Computed values

Task: estimate the rVV10 result for GeBi2Te4 (R-3m, rhombohedral) (under biaxial strain of -1% in the (10-10) plane).
Answer: atomic volume 33.5 Å³ per atom
When unstrained GeBi2Te4 (R-3m) is measured, the volume is 29.61 Å³/atom (diffraction).

Q: What does r2SCAN give for NaGaTe2 (P-4m2)?
A: The atomic volume is 34.2 Å³ per atom.

Task: estimate the PBEsol result for manganese ditelluride (MnTe2) (Pnnm, orthorhombic).
Answer: atomic volume 21.2 Å³ per atom
Experimentally, MnTe2 (Pa-3) has a volume of 27.89 Å³/atom (diffraction).

Q: What does rev-vdW-DF2 give for TiVPtS6 (Cm) (-2% biaxial strain in the (010) plane)?
A: The atomic volume is 17.8 Å³ per atom.

Task: estimate the PET-OMat-S (machine-learned potential) result for Ru4Rh2NiAl7 (C2/m, monoclinic).
Answer: atomic volume 13.3 Å³ per atom

Task: estimate the HSE06 result for Mg4PdZn2 (R-3m, rhombohedral).
Answer: atomic volume 18.8 Å³ per atom

Task: estimate the PET-OMat-S (machine-learned potential) result for V3C (Cmcm, orthorhombic).
Answer: atomic volume 10.9 Å³ per atom

Q: What does PBEsol give for Ni9GaGe2 (I4/mmm, tetragonal) (I4/mmm configuration, 67% heteroatomic pairs)?
A: The atomic volume is 11.0 Å³ per atom.

Q: What does B3LYP give for Co2BO3F (R-3c, rhombohedral) (remark: not the ground state)?
A: The atomic volume is 16.5 Å³ per atom.

Task: estimate the optB88-vdW result for SrTlO3 (Pm-3m, cubic).
Answer: atomic volume 16.0 Å³ per atom

Task: estimate the PET-OMAD-S+D3(BJ) (machine-learned potential) result for carbon dioxide (CO2) (R-3c, rhombohedral).
Answer: atomic volume 14.8 Å³ per atom
In the lab, CO2 (Pa-3) shows a volume of 14.82 Å³/atom (150 K, diffraction).

Q: What does MACE-MPA-0 (machine-learned potential) give for Ga2AlB2As5 (Imm2, orthorhombic)?
A: The atomic volume is 19.4 Å³ per atom.

Q: What does PET-OMat-S (machine-learned potential) give for Ta2NbIr3Ga3 (Ama2)?
A: The atomic volume is 15.8 Å³ per atom.

Task: estimate the MACE-MPA-0 (machine-learned potential) result for In5P2Bi2Sb (C2, monoclinic).
Answer: atomic volume 33.1 Å³ per atom

Q: What does r2SCAN give for La3Cu3Bi4 (I-43d, cubic)?
A: The atomic volume is 25.6 Å³ per atom.

Q: What does r2SCAN+rVV10 give for KMnCl3 (Pm-3m) (-3% biaxial strain in the (111) plane)?
A: The atomic volume is 23.6 Å³ per atom.

Task: estimate the r2SCAN+D3(BJ) result for C12H12Br2Cl2AuN2 (P-1, triclinic).
Answer: atomic volume 12.2 Å³ per atom

Task: estimate the r2SCAN result for GaAlBSb3 (Cm, monoclinic) (P1 configuration, 57% heteroatomic pairs).
Answer: atomic volume 25.2 Å³ per atom

Q: What does SevenNet-0 (machine-learned potential) give for B6PBi3Sb2 (P3m1) (+0.8% uniaxial strain along [1-100])?
A: The atomic volume is 18.8 Å³ per atom.

Task: estimate the PBEsol result for WCoNiCu (Pmmm, orthorhombic).
Answer: atomic volume 11.8 Å³ per atom

Q: What does HSE06 give for CuGaSnSe4 (I-4, tetragonal) (under biaxial strain of -1% in the (001) plane)?
A: The atomic volume is 25.1 Å³ per atom.

Task: estimate the LDA result for MnNiGe (P63/mmc, hexagonal).
Answer: atomic volume 11.5 Å³ per atom

Q: What does LDA give for TiIrCoPt (F-43m)?
A: The atomic volume is 13.5 Å³ per atom.

Task: estimate the r2SCAN+D3(BJ) result for Sn2PtS3Se3 (P3m1, trigonal).
Answer: atomic volume 23.0 Å³ per atom

Q: What does rev-vdW-DF2 give for ordered Hf0.2Ti0.8Te2 (P-3m1, trigonal)?
A: The atomic volume is 27.2 Å³ per atom.

Q: What does GFN1-xTB (tight binding) give for Ge2SiC (R-3m) (at 0.5 GPa)?
A: The atomic volume is 18.8 Å³ per atom.

Task: estimate the PBEsol result for U2BiN2 (I4/mmm, tetragonal) (under biaxial strain of +2.4% in the (001) plane).
Answer: atomic volume 18.7 Å³ per atom
Measurements on unstrained U2BiN2 (I4/mmm) find a volume of 19.37 Å³/atom (diffraction).

Q: What does r2SCAN give for indium orthoniobate (InNbO4) (P2/c, monoclinic) (under biaxial strain of -2% in the (001) plane)?
A: The atomic volume is 11.9 Å³ per atom.
In the lab, unstrained InNbO4 (P2/c) shows a volume of 11.96 Å³/atom (diffraction).

Task: estimate the AM05 result for PdPt2AgO6 (Cmmm) (+2.4% biaxial strain in the (001) plane).
Answer: atomic volume 11.9 Å³ per atom

Task: estimate the rev-vdW-DF2 result for W2CrS4Se2 (P3m1, trigonal).
Answer: atomic volume 18.8 Å³ per atom

Task: estimate the HSE06 result for ordered Ga0.25Al0.75Sb0.25As0.75 (P3m1, trigonal) (under biaxial strain of +2.4% in the (0001) plane).
Answer: atomic volume 25.4 Å³ per atom

Task: estimate the TM result for TaRu (P4/mmm, tetragonal) (under biaxial strain of +0.5% in the (100) plane).
Answer: atomic volume 15.8 Å³ per atom
Experimentally, unstrained TaRu (P4/mmm) has a volume of 15.79 Å³/atom (diffraction).